[PBEsol] CePt2Zn3 (P6/mmm), -3% biaxial strain in the (0001) plane: average volume per atom = 17 Å3/atom
[r2SCAN] GaVO4 (P2/c): average volume per atom = 10 Å3/atom
[PBEsol] LuYTl6 (P4/mmm): average volume per atom = 25 Å3/atom
[LAK] LaAg2BiO2Se2 (P4mm): average volume per atom = 21 Å3/atom
[HSE06+D3] Zn3SiO2F6 (P-3m1): average volume per atom = 12 Å3/atom
[HSEsol] BaAu3Cu2 (P6/mmm) (remark: doubtful: it relaxed to a cell whose proportions differ from the given one's by over 8%): average volume per atom = 19 Å3/atom
[r2SCAN] SrTiV2O8 (P-3m1), +2.4% biaxial strain in the (11-20) plane: average volume per atom = 15 Å3/atom
[PBEsol] LaLuAl2O6 (P-3m1), at 15 GPa: average volume per atom = 11 Å3/atom
[PBEsol] SrLa2Pd9 (R-3m): average volume per atom = 19 Å3/atom
[HSE06+D3] AgNCO (Cmcm), at 2 GPa (remark: doubtful: it relaxed to a cell whose proportions differ from the given one's by over 8%): average volume per atom = 14 Å3/atom
[HSE06] Rb3TaTe4 (I-43m), +3.6% biaxial strain in the (001) plane: average volume per atom = 47 Å3/atom
[PET-MAD-S 1.6 (machine-learned potential)] HfZr2Pd4As4 (Pm), +1.5% uniaxial strain along [001]: average volume per atom = 18 Å3/atom
[r2SCAN] ordered LaP2O4Br0.5Cl0.5 (I4/mmm): average volume per atom = 14 Å3/atom
[r2SCAN] Ir7Al3 (C2/m), +1% biaxial strain in the (010) plane: average volume per atom = 14 Å3/atom
[N12] CsAuO (Cmcm): average volume per atom = 31 Å3/atom; vs experimental value: CsAuO (I4/mmm): volume = 26.54 Å³/atom (diffraction)
[PET-OMat-S (machine-learned potential)] Mn5Co6Ge (Immm), +2% uniaxial strain along [001]: average volume per atom = 12 Å3/atom
[r2SCAN] CrPt2Cd (P4/mmm): average volume per atom = 16 Å3/atom
[LDA] PbHfO3 (P4mm): average volume per atom = 14 Å3/atom; vs experimental value: PbHfO3 (Pbam): volume = 14.10 Å³/atom (100 K, diffraction)
[r2SCAN+D3(BJ)] Po2As2Se (R-3m): average volume per atom = 28 Å3/atom
[PBEsol] Ca2CoZnO2S2 (P3m1): average volume per atom = 16 Å3/atom
[MACE-MPA-0 (machine-learned potential)] Co2PtNi (Pmma), at 2 GPa: average volume per atom = 12 Å3/atom
[r2SCAN] RuCoNi (P3m1): average volume per atom = 12 Å3/atom
[MACE-MPA-0 (machine-learned potential)] MnFe6Al5 (Cmmm): average volume per atom = 12 Å3/atom
[HSE06] TiHf5NiPt (Pmm2): average volume per atom = 19 Å3/atom